Calculated properties

When FeS (P-6m2, No. 187) (at p = 3 GPa) is calculated with MS1 (remark: not the ground state; doubtful), the volume per atom is 14.8 Å³ per atom. When FeS (P-62c) at ambient pressure is measured, the volume is 15.10 Å³/atom (diffraction).
We ran SCAN+rVV10 on XeC2O4F2 (C2/m, No. 12) (at p = 1.5 GPa) and found that its CBM effective mass is 2.13 m_e.
When BiSeCl (P2_1/m, No. 11) is calculated with rev-vdW-DF2, the formation enthalpy is -0.72 eV atom⁻¹.
When Sr3Ga2S6 (I4/mmm) is calculated with r2SCAN, the density of states N(E) averaged over approximately EF ± 0.4 eV is 0.135 states/eV per atom.